orthorhombic Cs₃SCl (#62) by r2SCAN => high-frequency dielectric constant ε∞ (r2SCAN) 3.04
Ca6SnO8 (Fm-3m) by r2SCAN => formation energy per atom -2.98 eV per atom
trigonal Sc₂TaCo₃ (#164) by r²SCAN+rVV10, from the Fermi surface => mean plasma energy ħω_p 3.72 eV
monoclinic Pb₅Te₆ (#12) by the bands' velocities (r²SCAN, with PBEsol's spin-orbit correction) => Drude plasma frequency calculated with r2SCAN 2.18 eV
pyrochlore Y2Ti2O7 (Fd-3m), gap: HSE06, wavelength: 589, thickness: 500 by an independent-particle absorption spectrum (r²SCAN, shifted to HSE06's gap) => computed energy of the absorption threshold above the fundamental gap 0.02 eV, real refractive index (589 nm) 2.24, birefringence (λ = 589 nm) 0.000 [expt.: refractive index = 2.34 (quoted bulk value)]
beta-disilver selenide by r²SCAN+rVV10 (remark: only rough, in a semimetal) => intermediate principal plasma energy normalized to the largest 0.82
tetragonal Sc₄Rh (#87) by r²SCAN+rVV10 => formation energy per atom -0.40 eV per atom
tetragonal Lu₂BeC₂ (#139) by r2SCAN => density 8.93 g/cm3, signed distance to the hull of all other phases (positive above) -8 meV/atom, atomisation energy per atom 5.97 eV per atom, total density of states (TDOS) at EF 0.17 per eV per atom
tetragonal NaAlTe₂ (#140) by Boltzmann equation in r²SCAN+rVV10 => ratio of coherence conductivity κc to total lattice thermal conductivity κL at room temperature (BTE with the r2SCAN functional) 13.79 %, κL anisotropy (max/min) at room temperature from the r²SCAN phonon BTE 3.78, lattice thermal conductivity along the least conductive direction at room temperature (BTE, r2SCAN) 0.53 W/m·K, average frequency-normalised phonon linewidth at room temperature (Boltzmann transport, r2SCAN) 6.74 %, average lattice thermal conductivity at room temperature (r2SCAN+rVV10) 1.03 W/m·K
tetragonal SrGdBi (#129) by r²SCAN+rVV10 => formation energy per atom -0.91 eV per atom
tetragonal ordered Cd₀.₂Zn₀.₈Se (#119) by HSE06 => computed minimum vertical gap between the valence and conduction bands 2.06 eV, computed band-gap energy (incl. SOC) 1.92 eV, density 5.26 g/cm3, signed distance to the hull of all other phases (positive above) 8 meV/atom [expt.: Cd0.2Zn0.8Se (alloy, zincblende, F-43m): band gap = 2.37 eV (film, 300 K, spectroscopic ellipsometry)]
β-Li2SO4 (P21/c) by r²SCAN+rVV10 => lattice contribution to the thermal conductivity at room temperature, maximized over direction (Boltzmann equation, r2SCAN functional) 3.45 W/m·K
monoclinic double perovskite strontium yttrium niobate by an optimally tuned hybrid (PBE-based, with a spin-orbit correction) => computed Eg,dir − Eg,fund (OT hybrid functional) 0.03 eV
rhombohedral ordered Cd₀.₈Zn₀.₂O (#160) by Boltzmann equation in r²SCAN => ratio of coherence conductivity κc to total lattice thermal conductivity κL at room temperature (BTE with the r2SCAN functional) 3.53 %, κL anisotropy (max/min) at room temperature from the r²SCAN phonon BTE 1.73, lattice thermal conductivity along the least conductive direction at room temperature (BTE, r2SCAN) 4.41 W/m·K, mean relative phonon linewidth at room temperature (r2SCAN) 2.3 %, orientation-averaged phonon thermal conductivity at room temperature from r²SCAN Boltzmann transport calculations 6.55 W/m·K
HfZrO4 (P-1) by HSE06 => computed band gap Eg 5.37 eV
orthorhombic Y₇In₃N₂ (#65) by Boltzmann equation in r²SCAN => ratio of coherence conductivity κc to total lattice thermal conductivity κL at room temperature (BTE with the r2SCAN functional) 2.78 %, mean relative phonon linewidth at room temperature (r2SCAN) 0.8 %
Mn8Rh (I4/mmm), (411) surface by r2SCAN => surface energy 1.94 J/m^2
Ga8O5(BO4)(BO3)3 (Cm) by r²SCANh => computed minimum vertical gap between the valence and conduction bands 4.61 eV, density 4.39 g/cm3, signed distance to the hull of all other phases (positive above) 31 meV/atom [expt.: Ga8O5(BO4)(BO3)3 (C2/m): band gap = 4.46 eV (powder, sol-gel synthesis)]
tetragonal BaSm₂PtO₅ (#127) by r2SCAN (remark: 4f moments left out) => net magnetization 0.00 μB per atom
trigonal Sr₅Ta₄O₁₅ (#164) by HSE06 => computed minimum vertical gap between the valence and conduction bands 4.51 eV [expt.: band gap = 4.51 eV (powder, optical absorption)]
(111) tetragonal Re₇Ni₉ surface (#139) by r2SCAN => work function φ 5.25 eV
monoclinic CsAu₂Sn₂ (#12) by r2SCAN => net magnetization 0.00 μB per atom
tetragonal Mg₂HgCdS₄ (#121) by r²SCAN+rVV10 => density 4.28 g/cm3, signed distance to the hull of all other phases (positive above) 43 meV/atom, atomisation energy per atom 3.30 eV per atom
triclinic PdV₂O₆ (#2), temperature: 300 by Boltzmann equation in r²SCAN+U => κl,avg (300 K, phonon BTE, r2SCAN+U) 5.68 W/m·K, r2SCAN+U phonon thermal conductivity at room temperature in the direction of poorest heat conduction 3.25 W/m·K, lattice thermal conductivity anisotropy κ_max/κ_min at room temperature (r2SCAN+U) 2.25, mean relative phonon linewidth at room temperature (r2SCAN+U) 2.5 %, relative contribution of phonon coherences to the lattice thermal conductivity at room temperature (BTE, r2SCAN+U) 5.83 %
(010) orthorhombic Er₂GeSi₂ surface (#71) by r2SCAN => work function φ 4.19 eV
PtPb2 (I4/mcm) by the bands' velocities (r²SCAN, with PBEsol's spin-orbit correction) => Drude plasma frequency calculated with r2SCAN 4.51 eV
tetragonal Ca₃YPt₄ (#139) by r2SCAN => bulk modulus B 85 GPa
KTlSiSe3 (C2/m) by r²SCAN+rVV10 => conduction-band density of states effective mass 1.57 mₑ, hole density-of-states effective mass 2.89 mₑ, minimum energy separation to the next conduction band for states near the CBM 0.92 eV, electron effective mass in the lightest direction 0.57 mₑ, maximum directional electron effective mass 2.37 mₑ, magnitude of the exchange splitting of the conduction band edge 0.00 eV
RbSb (P212121), temperature: 600, bands: hse06, doping: 19 by Boltzmann transport at a constant relaxation time (r²SCAN's bands fitted to HSE06's, with spin-orbit coupling) => CRTA Seebeck coefficient α at nh = 10¹⁹ cm⁻³ and T = 600 K 468 uV/K, hole conductivity effective mass at 600 K and a carrier concentration of 10¹⁹ cm⁻³ 1.44 mₑ, Nv*K* (p-type, 10¹⁹ cm⁻³, 600 K) 1.5, (S²σ)_max for hole doping (CRTA, τ = 10 fs, T = 600 K) 20.3 μW/(cm K²), p-type PF_max (best axis, 600 K, τ = 10 fs) 50.9 μW/(cm K²), p-type power factor anisotropy at 600 K (best-axis peak over worst-axis value at the same doping) 19.7
(213̄0) Ta₂Ni₃Si Laves phase surface by r2SCAN => surface energy 2.81 J/m^2
cubic Cu₂₂Si₇ (#225) by r2SCAN => density 7.35 g/cm3, signed distance to the hull of all other phases (positive above) 80 meV/atom, atomisation energy per atom 4.08 eV per atom, total density of states (TDOS) at EF 0.27 per eV per atom
(110) orthorhombic K₂Zn₆O₇ surface (#58) by r2SCAN => surface energy 1.00 J/m^2